When orthorhombic Zr₃O₃N₂ (Cmcm) is calculated with HSE06, the calculated band gap E_g is 4.08 eV. When tetragonal Ga₄As₃P (I4̄2m) is calculated with DD-RSH-CAM with spin-orbit coupling, the calculated band gap E_g is 1.74 eV. When Ga4As3P (alloy, F-43m) is measured, the band gap is 1.72 eV (film, photoluminescence). We ran DD-r²SCANH with spin-orbit coupling on tetragonal LaMgAlTe₄ (I4̄) and found that its calculated band gap E_g is 1.81 eV. When monoclinic NiAuSn₂Bi₄ (P2₁/m) is calculated with r²SCAN+rVV10, the calculated band gap E_g is 0.00 eV. We ran r²SCAN+U+rVV10 on monoclinic Sn₃VO₅ (P2₁/c) and found that its calculated band gap E_g is 0.92 eV. We ran r2SCAN on cubic Tb₄CoCd (F4̄3m) (remark: 4f levels left out) and found that its calculated band gap E_g is 0.00 eV. When tetragonal InVO₄ (I4₁/amd) is calculated with HSE06, the calculated band gap E_g is 4.16 eV. We ran r²SCAN+rVV10 on monoclinic NiRh₄Bi₅ (C2/c) and found that its calculated band gap E_g is 0.00 eV. When monoclinic Sm₂SiO₅ (P2₁/c) is calculated with r²SCANh (remark: 4f levels left out), the calculated band gap E_g is 6.34 eV. When HfRuTaO7 (Immm) is calculated with r²SCAN+rVV10, the calculated band gap E_g is 0.00 eV. We ran r²SCAN+U on Sr3Cu2WO9 (P-3m1) and found that its calculated band gap E_g is 0.53 eV. When triclinic LaTiVO₆ (P1̄) (ISPIN = 1) is calculated with r2SCAN, the calculated band gap E_g is 3.47 eV. When monoclinic ZrRuP₂ (Cm) is calculated with r²SCAN+rVV10, the calculated band gap E_g is 0.00 eV. We ran r²SCAN+rVV10 on triclinic Na₅Nd₃Bi₂O₁₀ (P1̄) (remark: 4f levels left out) and found that its calculated band gap E_g is 3.05 eV. We ran r2SCAN on AuGaZrO4 (C2/m) and found that its calculated band gap E_g is 1.89 eV. We ran HSE06 on trigonal KCaCl₃F₁₈ (P3) and found that its calculated band gap E_g is 4.70 eV. We ran HSE06 on rhombohedral MnTcO₃ (R32) and found that its calculated band gap E_g is 2.56 eV. When monoclinic CaMgRh₂O₅ (P2₁/m) is calculated with r2SCAN, the calculated band gap E_g is 0.80 eV. When AuBO2 (P1) is calculated with r2SCAN, the calculated band gap E_g is 0.00 eV. We ran HSE06 on orthorhombic Na₂Se₂O₇ (Pnma) and found that its calculated band gap E_g is 5.43 eV. When triclinic Re(NH₃)₂O(OH)₂ (P1) is calculated with HSE06, the calculated band gap E_g is 0.87 eV. When tetragonal YTiN₂ (P4/nmm) is calculated with r2SCAN, the calculated band gap E_g is 0.00 eV. We ran r2SCAN on hexagonal Zn₂BeO₃ (P6₃mc) and found that its calculated band gap E_g is 2.40 eV. We ran HSE06 on monoclinic ZrSn₂O₄ (C2/m) and found that its calculated band gap E_g is 2.15 eV. When Co2MnAl (P4/mmm) is calculated with r2SCAN, the calculated band gap E_g is 0.00 eV. When tetragonal CdGeN₂ (I4̄2d) is calculated with HSE06, the calculated band gap E_g is 2.07 eV. When tetragonal Ba₂CrMn₂P₂O₂ (I4̄m2) is calculated with r2SCAN, the calculated band gap E_g is 0.00 eV. We ran r²SCAN+U on orthorhombic Fe₂OF₄ (Pmma) and found that its calculated band gap E_g is 2.03 eV. We ran r2SCAN on NbMn (Pm-3m) and found that its calculated band gap E_g is 0.00 eV. We ran LAK on cubic RbK₂P (Fm3̄m) and found that its calculated band gap E_g is 1.75 eV. When trigonal GaHfSbO₆ (P3̄1c) is calculated with r²SCAN+rVV10, the calculated band gap E_g is 3.37 eV. When tetragonal TcO₂ (P4₂/mnm) is calculated with HSE06, the calculated band gap E_g is 0.98 eV.